First-principles data

crystal  space group  case  expt.  method  remark  result
AgCuGa$_{2}$STe$_{3}$  Cm  +3% (001) biaxial strain  -  r2SCAN+SOC  -  energy relative to the unstrained cell 8.783 meV/atom; mean in-plane stress, positive in tension 1.718 GPa
Ba$_{3}$CaO$_{9}$Ru$_{2}$  P$\bar{3}$m1  -  -  DFT (r2SCAN)  -  density of states within about 0.4 eV of the Fermi level 0.617 states/eV per atom
pyroxene-type BiGaO$_{3}$  -  +1.5% biaxial strain parallel to (010), zero out-of-plane strain  -  DFT (r2SCAN)  -  mean electronic relative permittivity 4.724; long-wavelength refractive index (mean over directions) 2.173
BaIn$_{2}$O$_{4}$  Fd$\bar{3}$m  -  BaIn2O4 (monoclinic, P21/c): band gap 2.8 eV (powder, diffuse reflectance)  DSH  -  computed smallest direct gap 4.418 eV
AuNiSb  F$\bar{4}$3m  -  -  DFT (r2SCAN)  -  density of states within about 0.2 eV of the Fermi level 0.508 states/eV per atom; mean Fermi velocity 7.919 10⁵ m/s; Drude plasma energy (mean over directions) 6.987 eV; resistivity times mean free path, ρλ (mean over directions) 8.508 10⁻¹⁶ Ω m²
CdSe$_{2}$Te$_{3}$Zn$_{4}$  R3m  -  -  hybrid DFT (HSE06)  without LO-TO splitting  highest zone-center phonon frequency 228 cm-1
Hg$_{3}$SeTe$_{4}$Zn$_{2}$  R3m  -  -  HISS+SOC  -  computed smallest direct gap 0.242 eV
CaSe$_{2}$Y  R$\bar{3}$m  -  -  SevenNet-l3i5 (machine-learned potential)  -  bulk modulus 56 GPa